First-principles data

crystal  symmetry  functional  remark  net magnetic moment [μB per atom]  measured
monoclinic MgSn2O5  Cc  hybrid DFT (HSE06)  -  0.00  -
monoclinic AlSbO4  P2/c  DFT (r2SCAN)  -  0.00  -
monoclinic Fr2GeO3  C2/m  DFT (r2SCAN)  -  0.00  -
FeNi2  I41/amd  DFT (r2SCAN)  -  1.48  FeNi2 (alloy, Fm-3m): saturation moment per atom 1.444 μB (2 K, SQUID)
orthorhombic GaAl4As5  Cmc21  r2SCAN+rVV10  -  0.00  -
SnSi2N2  Cmc21  DFT (r2SCAN)  -  0.00  -
triclinic Na2CaMg3Al2S8  P1  DFT (r2SCAN)  -  0.00  -
triclinic Bi5Sb3C6H12Te10Cl4  P1  rev-vdW-DF2  -  0.00  -
ReB2-type OsB2  -  HSE06+D3  -  0.00  -
PrVO4  I41/a  r2SCAN+U  4f moments left out  0.00  -
Mn2GeO6  C2/m  hybrid DFT (HSE06)  -  0.67  -
2H-WTe2  P63/mmc  r2SCAN+D4  -  0.00  -